compound & symmetry & case & functional & computed band gap [eV] & observed \\
\hline
ZrSnGe4Si2O16 & Cm & -1.6% uniaxial strain along [001] & optB88-vdW & 2.03 & - \\
ferroelectric lithium tantalate & R3c, No. 161 & - & GW (G₀W₀@PBEsol) & 5.33 & band gap 4.8 eV (powder, UV-vis diffuse reflectance) \\
MgZnPI & P3m1 & at 2 GPa & DFT-PBE & 0.90 & - \\
Ru7Pt & P4/mmm & - & vdW-DF & 0.00 & - \\
CdCl2 & R-3m & - & GW (G₀W₀@PBE) & 5.39 & band gap 6.4 eV (single crystal, near-normal-incidence reflectance) \\
Mg3ZnO4 & Cmmm & - & RPBE+D3 & 3.24 & - \\
PbO (lead(II) oxide) & - & two-dimensional (2D) nanosheet & DFT-HSE06 & 3.67 & - \\
TiN (titanium nitride) & - & under uniaxial strain of -0.8% in the [111] direction & DFT-PBE & 0.00 & unstrained TiN (rock-salt (B1), Fm-3m): band gap 0 eV (a metal, no gap) \\
Al$_{2}$CoNi & P4/mmm, No. 123 & - & rSCAN & 0.00 & - \\
NaLiAs$_{2}$Se$_{4}$ & Cm, No. 8 & - & mBJ & 0.71 & - \\
Zr4C3N & Pm-3m & - & DFT-r2SCAN & 0.00 & - \\
Ruddlesden-Popper Sr2SnO4 & I4/mmm & - & HSE06@PBE & 4.48 & Sr2SnO4 (Cmce): optical gap 4.6 eV (roughly, at an unstated temperature, by optical absorption) \\